Computed values

DFT-LDA predicts that Au7Pt [I4/mmm] (remark: doubtful: it includes the strain energy of another functional's geometry) has a formation energy per atom of 0.0 eV atom⁻¹.
MS-PBEl gives La2PdMgSb2O2 [P-4m2] (remark: doubtful: it includes the strain energy of another functional's geometry) a formation energy per atom of -1.9 eV atom⁻¹.
vdW-DF-cx predicts that AuCaIrLa [Amm2] has a formation energy per atom of -0.6 eV atom⁻¹.
GGA-PBEsol gives AuSnSr2 [Amm2] a formation energy per atom of -0.6 eV atom⁻¹.
PET-MAD-S 1.6 (machine-learned potential) predicts that MoTaW4 [C2/m] has a formation energy per atom of 0.0 eV atom⁻¹.
PET-MAD-S 1.6 (machine-learned potential) gives As2CuHgLu [P3m1] a formation energy per atom of -0.5 eV atom⁻¹.
GGA-PBEsol gives CrMn8VZr6 [I4/mmm] (remark: doubtful) a formation energy per atom of 0.0 eV atom⁻¹.
MACE-MPA-0 (machine-learned potential) predicts that AgTi2 [I4/mmm] has a formation energy per atom of -0.1 eV atom⁻¹. As measured, it has a formation enthalpy of -6.901 kJ/mol (powder, direct synthesis calorimetry).
optPBE-vdW predicts that Cd2InO6Sb [R3] has a formation energy per atom of -1.5 eV atom⁻¹.
r²SCAN-L gives Cu7Sn [Fm-3m] a formation energy per atom of 0.1 eV atom⁻¹.
HSE gives CaLaNi2Pb2 [P-3m1] a formation energy per atom of -0.4 eV atom⁻¹.
DFT-LDA gives ordered YGa0.5Al0.5 [P4/mmm] a formation energy per atom of -0.6 eV atom⁻¹.